PBEsol gives YMn2Ga2 (space group P4/nmm) a volume of 17 A^3/atom.
r2SCAN gives NbCo2Ag (space group Fm-3m) a volume of 13 A^3/atom.
PBEsol gives MgTe (space group P42/mnm) a volume of 35 A^3/atom. In the lab, MgTe (P63mc) shows a volume of 32.42 Å³/atom (diffraction).
HSE06 gives Ru2P2SeS (space group P-1) (P-1 order with 57% unlike pairs) a volume of 15 A^3/atom.